| formula | symmetry | system | observed | method | remark | result |
|---|---|---|---|---|---|---|
| PbGe24Si11O72 | P2 | compare: mixture | - | LDA | - | DFT-LDA atomic volume 14.60 Å³ per atom; E<sub>form</sub> calculated within the LDA -2.182 eV/atom |
| Zn<sub>4</sub>Pd<sub>7</sub>Hf<sub>4</sub> | P-43m | compare: mixture | - | LDA | - | DFT-LDA atomic volume 15.89 Å³ per atom; E<sub>form</sub> calculated within the LDA -0.596 eV/atom |
| hexagonal diamond Si | P6<sub>3</sub>/mmc | compare: elements | Si (Fd-3m): volume = 20.02 Å³/atom (298 K, diffraction) | LDA | - | DFT-LDA atomic volume 19.69 Å³ per atom; E<sub>form</sub> calculated within the LDA 0.010 eV/atom |
| Tb2Br3 | C2/m | compare: elements | - | LDA | 4f levels left out | DFT-LDA atomic volume 27.44 Å³ per atom; E<sub>form</sub> calculated within the LDA -1.547 eV/atom |
| chalcopyrite BeSiP<sub>2</sub> | - | compare: mixture | - | LDA | - | DFT-LDA atomic volume 16.14 Å³ per atom; E<sub>form</sub> calculated within the LDA -0.396 eV/atom |
| FeCo2Si3 | Cmmm | compare: mixture | - | LDA | - | DFT-LDA atomic volume 10.11 Å³ per atom; E<sub>form</sub> calculated within the LDA -0.566 eV/atom; largest magnetic moment on any atom from DFT-LDA 0.50 μB |
| IrOsVMg | F-43m | compare: mixture | - | LDA | - | DFT-LDA atomic volume 13.45 Å³ per atom; E<sub>form</sub> calculated within the LDA -0.263 eV/atom |
| KMnO4 | Pnma | compare: mixture | volume = 16.20 Å³/atom (diffraction), formation enthalpy = -837.2 kJ/mol (298.15 K) | LDA | - | DFT-LDA atomic volume 13.98 Å³ per atom; E<sub>form</sub> calculated within the LDA -1.739 eV/atom |
| Pd2PtAl6 | P-3m1 | compare: elements | - | LDA | - | DFT-LDA atomic volume 16.62 Å³ per atom; E<sub>form</sub> calculated within the LDA -0.740 eV/atom |
| NiZrSb | Pnma | compare: mixture | - | LDA | - | DFT-LDA atomic volume 16.96 Å³ per atom; E<sub>form</sub> calculated within the LDA -0.721 eV/atom |
| Nb4WO13 | P1 | compare: mixture | - | LDA | - | DFT-LDA atomic volume 11.66 Å³ per atom; E<sub>form</sub> calculated within the LDA -2.853 eV/atom |
| SnHgK<sub>2</sub>S<sub>4</sub> | I-42m | compare: mixture | - | LDA | - | DFT-LDA atomic volume 23.56 Å³ per atom; E<sub>form</sub> calculated within the LDA -0.785 eV/atom |
| Th<sub>3</sub>Sc<sub>5</sub>Cs<sub>2</sub>As<sub>4</sub>Te<sub>6</sub> | R-3m | compare: mixture | - | LDA | - | DFT-LDA atomic volume 27.44 Å³ per atom; E<sub>form</sub> calculated within the LDA -1.325 eV/atom |
| B2 NiGa | Pm-3m | compare: structure | volume = 12.09 Å³/atom (diffraction), formation enthalpy = -91 kJ/mol, or -0.47 eV/atom (B2) | LDA | - | DFT-LDA atomic volume 11.46 Å³ per atom; E<sub>form</sub> calculated within the LDA -0.427 eV/atom |
| Ru<sub>3</sub>TaC | Pm-3m | compare: mixture | - | LDA | - | DFT-LDA atomic volume 12.64 Å³ per atom; E<sub>form</sub> calculated within the LDA -0.089 eV/atom |
| Re<sub>3</sub>CrN<sub>2</sub> | Amm2 | compare: mixture | - | LDA | - | DFT-LDA atomic volume 10.54 Å³ per atom; E<sub>form</sub> calculated within the LDA -0.447 eV/atom; largest magnetic moment on any atom from DFT-LDA 0.00 μB |